{"formula": "Mg6Rh2Pt", "sg": "P-3m1", "xc": "DFT-PBEsol", "formation energy from the elements [eV per atom]": -0.42}
{"formula": "LaPt", "sg": "P63/mmc", "xc": "DFT-r2SCAN", "formation energy from the elements [eV per atom]": -1.22, "lab value": "LaPt (Cmcm): formation enthalpy = -199 kJ/mol (298 K, high temperature calorimetry)"}
{"formula": "Co3Ir2Si5", "sg": "#123", "xc": "DFT-PBEsol", "formation energy from the elements [eV per atom]": -0.46}
{"formula": "FePt4Zn", "sg": "P4/mmm", "xc": "AM05", "remark": "doubtful: it includes the strain energy of another functional's geometry", "formation energy from the elements [eV per atom]": -0.32}
{"formula": "Nb4Mo3Ru", "sg": "#47", "xc": "AM05", "remark": "doubtful: it includes the strain energy of another functional's geometry", "formation energy from the elements [eV per atom]": -0.18}
{"formula": "Ti3Pd3GeSi2", "sg": "#44", "xc": "DFT (LDA)", "remark": "doubtful: it includes the strain energy of another functional's geometry", "formation energy from the elements [eV per atom]": -0.70}
{"formula": "Mg4Pt3Cd", "sg": "#123", "xc": "DFT-PBEsol", "formation energy from the elements [eV per atom]": -0.64}
{"formula": "OsSbP", "sg": "#31", "xc": "DFT-r2SCAN", "formation energy from the elements [eV per atom]": -0.29}
{"formula": "Au6BBi2", "sg": "#225", "xc": "TM", "formation energy from the elements [eV per atom]": 0.17}
{"formula": "V4C2GaSn", "sg": "#187", "xc": "DFT-HSE06", "formation energy from the elements [eV per atom]": -0.51}
{"formula": "C2H6Zn", "sg": "#14", "xc": "HSE06+D3(BJ)", "remark": "doubtful: it includes the strain energy of another functional's geometry", "formation energy from the elements [eV per atom]": -0.05}
{"formula": "MnNi2Ga", "sg": "P4/mmm", "xc": "DFT (LDA)", "formation energy from the elements [eV per atom]": -0.20, "lab value": "MnNi2Ga (Fm-3m): formation enthalpy = -119.2 kJ/mol (298 K, direct reaction calorimetry)"}
{"formula": "Hf4Pt3Co", "sg": "#6", "xc": "SevenNet-0 (machine-learned potential)", "formation energy from the elements [eV per atom]": -0.94}
{"formula": "W4S6TeSe", "sg": "Pm", "xc": "DFT (LDA)", "remark": "doubtful: it includes the strain energy of another functional's geometry", "formation energy from the elements [eV per atom]": -0.83}
{"formula": "La2PtBi2", "sg": "#194", "xc": "DFT-PBEsol", "formation energy from the elements [eV per atom]": -0.97}
{"formula": "ScAgSi", "sg": "#189", "xc": "MACE-MPA-0 (machine-learned potential)", "formation energy from the elements [eV per atom]": -0.53}
{"formula": "BiRhF6", "sg": "#148", "xc": "DFT (LDA)", "remark": "doubtful: it includes the strain energy of another functional's geometry", "formation energy from the elements [eV per atom]": -2.06}
{"formula": "Hf2Te", "sg": "#63", "xc": "DFT-r2SCAN", "remark": "doubtful: it includes the strain energy of another functional's geometry", "formation energy from the elements [eV per atom]": -0.34}
{"formula": "Cu4Si2TeSe5", "sg": "#8", "xc": "DFT-HSE06", "formation energy from the elements [eV per atom]": -0.38}
{"formula": "Ti4Cr3C2N5", "sg": "R3m", "xc": "SevenNet-0 (machine-learned potential)", "formation energy from the elements [eV per atom]": -1.00}
{"formula": "HfWSeTe3", "sg": "#6", "xc": "DFT-PBEsol", "remark": "doubtful: it includes the strain energy of another functional's geometry", "formation energy from the elements [eV per atom]": -0.39}
{"formula": "TiCu3", "sg": "Fm-3m", "xc": "DFT-PBEsol", "formation energy from the elements [eV per atom]": -0.08}
{"formula": "Pd4Cu3Ga", "sg": "#65", "case": "ordering with Cmmm symmetry, 42% of pairs unlike", "xc": "DFT (LDA)", "remark": "doubtful: it includes the strain energy of another functional's geometry", "formation energy from the elements [eV per atom]": -0.31}
{"formula": "IrPt2Ge4", "sg": "#12", "xc": "DFT-r2SCAN", "formation energy from the elements [eV per atom]": -0.38}